{"formula": "PbGe₂O₆", "sg": "P3̄1m, no. 162", "xc": "a search for hops corrected in HSE06 (with a learned potential, which alone relaxed some or all structures)", "O vacancy migration barrier along the lowest-energy path (HSE06) [eV]": 1.44}
{"formula": "NeV₅₄", "sg": "P4/mmm, no. 123", "case": "non-spin-polarized", "xc": "r2SCAN meta-GGA", "mass per unit volume [g cm⁻³]": 6.28, "cohesive energy of the solid [eV atom⁻¹]": 4.48, "density of states at the Fermi level [per eV per atom]": 1.392}
{"formula": "BiSbTe₃", "sg": "P2/m, no. 10", "case": "ruthenium dopant on a bismuth site (Ru_Bi)", "xc": "the study of a defect in HSE06 (with r2SCAN+rVV10's lattice and size correction)", "defect acceptor charge transition level (CTL) relative to EV from the HSE06 hybrid functional [eV]": 0.04, "HSE06 trap depth of the deepest defect level, relative to the nearest band edge [eV]": 0.04}
{"formula": "4H-silicon carbide", "xc": "r2SCAN meta-GGA", "V/N [Å^3/atom]": 10.3, "measured": "SiC (24-layer polytype, R3m): volume 10.37 Å³/atom (diffraction)"}
{"formula": "Ca₆RuO₇(OH)", "sg": "I4mm, no. 107", "xc": "r2SCAN meta-GGA", "V/N [Å^3/atom]": 13.2}
{"formula": "magnesium platinum germanide MgPt₅Ge", "sg": "P4/mmm, no. 123", "xc": "r2SCAN meta-GGA", "V/N [Å^3/atom]": 15.8}
{"formula": "yttrium bismuth selenide YBiSe₃", "sg": "Pnma, no. 62", "xc": "HSE06+D3", "formation enthalpy [eV atom⁻¹]": -1.28}
{"formula": "Cd₃Te₂S(010) surface", "sg": "Cc, no. 9", "xc": "band alignment in G0W0 (on r2SCAN's bands)", "ionization energy (G0W0) [eV]": 6.44, "EA (G0W0, most stable surface) [eV]": 4.69}
{"formula": "Ba2CaPd3O6", "sg": "Fmmm", "case": "(001) surface", "xc": "r2SCAN meta-GGA", "surface energy σ [J/m^2]": 1.13}
{"formula": "I₃Br(001) surface", "sg": "P1̄, no. 2", "xc": "r2SCAN+rVV10", "ionization potential (IP) [eV]": 6.24}
{"formula": "palladium sulfide Pd₅S₂", "sg": "C2/c, no. 15", "case": "(110) surface", "xc": "RPA, on RPBE's structures", "RPA adsorption energy of OH [eV]": 0.48}
{"formula": "BiPdSe", "sg": "P213", "case": "(100) surface", "xc": "r2SCAN meta-GGA", "r2SCAN energy change on adsorption of H₂S without dissociation [eV]": -0.35}